Q: What does DFT (PBEsol) give for half-Heusler BiLuNi (F-43m)?
A: The G_H is 56.45 GPa, the E_Hill is 141.3 GPa, the c11 is 185.3 GPa, the c12 is 49.69 GPa, the c44 is 49.93 GPa and the Poisson's ratio (Voigt–Reuss–Hill average) is 0.252.

Q: What does DFT-LDA give for yttrium tin arsenide (YSn3As4) (Pm-3m)?
A: The G_H is 40.40 GPa, the E_Hill is 103.6 GPa, the max. Γ phonon freq. (computed cell) is 207.9 cm⁻¹, the mixing energy relative to SnAs and YAs in the Fm-3m structure is 77.62 meV/atom, the Poisson's ratio (Voigt–Reuss–Hill average) is 0.282 and the aggregate compressional wave velocity V_P is 4.463 km s⁻¹.

Q: What does PET-OMat-S (machine-learned potential) give for tantalum niobium nitride (Ta2Nb3N5) (P-6m2)?
A: The G_H is 215.3 GPa, the E_Hill is 529.9 GPa, the c11 is 604.8 GPa, the c12 is 188.2 GPa, the c13 is 152.2 GPa and the c33 is 764.1 GPa.

Q: What does DFT-LDA give for YAlO3 (P21/m)?
A: The G_H is 61.14 GPa, the E_Hill is 161.7 GPa, the Poisson's ratio (Voigt–Reuss–Hill average) is 0.322, the aggregate compressional wave velocity V_P is 7.454 km s⁻¹ and the shear sound speed (polycrystalline) is 3.817 km s⁻¹.
When YAlO3 (Pnma) is measured, the longitudinal speed of sound is 8.13 km/s (at room temperature, from the elastic moduli and density). When YAlO3 (perovskite structure, Pnma) is measured, the transverse speed of sound is 4.57 km/s (polycrystal).